DFT results

When BaMgAu (space group P4/nmm) is calculated with DFT (LDA), the DOS within ~0.2 eV of EF is 0.707 states/eV per atom.

We ran HISS on Fe5Co2Ni (space group R3m) and found that its DOS within ~0.2 eV of EF is 0.228 states/eV per atom, its spin polarization near the Fermi level is -4.50 % and its maximum atom-resolved spin moment is 3.337 μB.

We ran DFT (LDA) on hexagonal Ni2B (space group P6_3/mmc, hexagonal) and found that its DOS within ~0.2 eV of EF is 0.617 states/eV per atom.

We ran DFT-PBEsol on tetragonal BaPdPb3 (space group I4mm, tetragonal) (remark: doubtful) and found that its DOS within ~0.2 eV of EF is 0.365 states/eV per atom.

We ran DFT (LDA) on tetragonal Nb3B2 (space group P4/mbm, tetragonal) (ε_biax = +2.4% in the (001) plane) and found that its DOS within ~0.2 eV of EF is 0.282 states/eV per atom.

In experiments on unstrained Ni (Fm-3m), the ordered moment is 0.62 μB (for Ni, neutron scattering). When hexagonal close-packed Ni (under uniaxial strain of +3% in the [0001] direction, other dimensions fixed) is calculated with r2SCAN-L, the DOS within ~0.2 eV of EF is 1.686 states/eV per atom, the mean magnitude of the group velocity on the Fermi surface is 2.493 10⁵ m/s, the spin polarization near the Fermi level is -80.65 %, the maximum atom-resolved spin moment is 0.681 μB, the strain-induced change in total energy is 10.29 meV/atom and the uniaxial stress (tension positive) is 9.351 GPa.

We ran WC on rhombohedral Sc4Co2NiZn (space group R-3m, rhombohedral) (ε_[1-100] = +3%, uniaxial) and found that its DOS within ~0.2 eV of EF is 0.722 states/eV per atom.

We ran DFT-r2SCAN on monoclinic Ge3Si3C2 (space group Pm, monoclinic) (ε_biax = +1% in the (001) plane) and found that its DOS within ~0.2 eV of EF is 0.125 states/eV per atom, its strain-induced change in total energy is 2.231 meV/atom and its direction-averaged in-plane stress σip (positive for tension) is 2.280 GPa.

When cubic MgAu2Ga (space group Fm-3m, cubic) (ε_biax = +2.4% in the (001) plane) is calculated with DFT-r2SCAN, the DOS within ~0.2 eV of EF is 0.270 states/eV per atom.

When tetragonal CaLaSe2 (space group P4/mmm, tetragonal) (ε_biax = -0.75% in the (001) plane) is calculated with PBEsol+SOC, the DOS within ~0.2 eV of EF is 0.339 states/eV per atom, the mean magnitude of the group velocity on the Fermi surface is 7.053 10⁵ m/s, the strain-induced change in total energy is 1.680 meV/atom and the direction-averaged in-plane stress σip (positive for tension) is -1.376 GPa.

We ran DFT-r2SCAN on hexagonal UPd2Al3 (space group P6/mmm, hexagonal) (remark: not the ground state) and found that its DOS within ~0.2 eV of EF is 0.571 states/eV per atom, its spin polarization near the Fermi level is 35.99 %, its G_Hill is 75.49 GPa, its E_VRH is 188.6 GPa, its C11 is 217.8 GPa and its C12 is 73.49 GPa.

We ran DFT-HSE06 on orthorhombic HgCd2SnS4 (space group Cmmm, orthorhombic) (at the lattice parameters of HgPb2SnS4) and found that its DOS within ~0.2 eV of EF is 0.127 states/eV per atom.